Simulation summary

MoP (P-6m2) (-1.6% biaxial strain in the (0001) plane) was studied in PET-MAD-S 1.6 (machine-learned potential) (remark: without LO-TO splitting), where its highest phonon wavenumber at q = 0 (without LO–TO splitting) equals 371 cm⁻¹. As measured, unstrained MoP (P-6m2) has a highest zone-centre phonon of 409 cm⁻¹ (single crystal, Raman at room temperature).
tetragonal LaC2 (I4/mmm, tetragonal) (at p = 4 GPa) was studied in SevenNet-0 (machine-learned potential) (remark: without LO-TO splitting), where its highest phonon wavenumber at q = 0 (without LO–TO splitting) equals 1673 cm⁻¹.
Within PET-MAD-S 1.6 (machine-learned potential), SnWO5 (Pc, monoclinic) (remark: without LO-TO splitting) is found to have a highest phonon wavenumber at q = 0 (without LO–TO splitting) of 941 cm⁻¹.
rock-salt CuO was studied in GGA-PBEsol (remark: without LO-TO splitting), where its highest phonon wavenumber at q = 0 (without LO–TO splitting) equals 378 cm⁻¹. When CuO (monoclinic (tenorite), C2/c) is measured, the highest zone-centre phonon is 625 cm⁻¹ (powder, 300 K, Raman spectroscopy).